According to M05, AtCl3 (Cmc21) ([100], [001] shear strain component = +5.4%) has a calculated band gap Eg of 3.29 eV. According to TASK, CsTlI2 (R3m) has an electron effective mass m* of 0.54 m₀. According to WC, NiPdAg4 (Pmmm) has an average DOS within approximately ±0.2 eV of the Fermi level of 0.498 states/eV per atom. According to PET-MAD-S 1.6 (machine-learned potential), BeAg2GeS4 (I-4) (remark: without LO-TO splitting) has a top zone-centre optical mode of 519 cm^-1. According to rev-vdW-DF2, CaRh3Ga2 (P6/mmm) (remark: doubtful) has an average DOS within approximately ±0.2 eV of the Fermi level of 0.531 states/eV per atom. According to r²SCAN, alpha-Sr2VO4 (I4/mmm) has a minimum optical phonon frequency ω_min at the Γ point (imaginary modes negative) of 126.6 cm^-1. At the optPBE-vdW level, paramontroseite vanadium(IV) oxide (Pnma) (-2% (001) biaxial strain) shows a volume per atom of 10.6 Å³/atom. Experiment gives unstrained VO2 (Pnma) a volume of 11.21 Å³/atom (diffraction). At the r²SCAN level, Mg2ZrS4 (C2/m) shows a ρ_calc of 2.763 g/cm3, an avg. NN distance rNN of 2.473 Å, a cell parameter a of 13.53 Å, a unit cell dimension b of 3.913 Å, a unit-cell parameter c of 6.311 Å and a β (conventional cell) of 105.3 deg.